DFT results

Task: estimate the r²SCAN+rVV10 result for C12H14CuN4O5 (C2) (remark: without LO-TO splitting).
Answer: highest zone-center phonon frequency 3580 cm⁻¹

Q: What does r²SCAN+SOC give for positive charge carriers (holes) in zinc blende Ge0.5Si0.5 (remark: The undoped crystal's own electrons and holes change the coefficient by 10 μV/K or more up to 10¹⁹ per cm³ at 900 K, and the second set's often at heavier doping and lower temperature too. Those values hang on the gap, and on giving electrons and holes the same relaxation time. r2SCAN usually makes a gap too narrow. HSE06 gives these bands a gap of 1.04 eV)?
A: The Seebeck coefficient at 600 K (doping 1e+18 per cm³) is 544 μV/K, the Seebeck coefficient at 600 K (doping 1e+19 per cm³) is 354 μV/K, the Seebeck coefficient at 600 K (doping 1e+20 per cm³) is 180 μV/K and the Seebeck coefficient at 600 K (doping 1e+21 per cm³) is 61 μV/K.

Q: What does r²SCAN give for LaFeGe3 (I4mm)?
A: The highest phonon frequency is 297 cm-1, the mean phonon frequency is 154 cm-1, the Debye temperature of the mean phonon frequency is 295 K, the widest phonon gap is 38 cm-1, the zero point energy is 28.6 meV/atom and the isochoric specific heat at 298 K is 0.287 J/(g K).
Measurements on it find a Debye temperature of 298 K (polycrystal, calorimetric, adiabatic heat-pulse calorimetry).

Q: What does r²SCAN+rVV10 give for rubidium tetrathiophosphate (Pnma)?
A: The rms displacement at 298 K (S, a) is 0.144 Å, the rms displacement at 298 K (S, b) is 0.163 Å and the rms displacement at 298 K (S, c) is 0.147 Å.

Task: estimate the r²SCAN+rVV10 result for Ba1 F1 Te1 (C2/m).
Answer: rms displacement at 298 K (Ba, a) 0.099 Å, rms displacement at 298 K (Ba, b) 0.101 Å, rms displacement at 298 K (Ba, c) 0.126 Å, rms displacement at 298 K (Te, a) 0.114 Å, rms displacement at 298 K (Te, b) 0.128 Å and rms displacement at 298 K (Te, c) 0.122 Å

Task: estimate the r²SCAN+rVV10 result for cadmium selenide (R3m).
Answer: mean linear thermal expansion (1300 K) 3.2 ppm/K

Task: estimate the HSE06+SOC result for electrons in the conduction band of La3 N1 S3 (Pnma).
Answer: highest power factor over relaxation time (300 K) 3.3 ×10¹⁰ W/(m K² s), highest power factor over relaxation time (600 K) 9.2 ×10¹⁰ W/(m K² s) and highest power factor over relaxation time (900 K) 15 ×10¹⁰ W/(m K² s)

Task: estimate the r²SCAN+rVV10 result for Gd6 Ni1 Te2 (P-62m).
Answer: mean on site force constant (Gd) 79 N/m, mean on site force constant (Ni) 48 N/m and mean on site force constant (Te) 90 N/m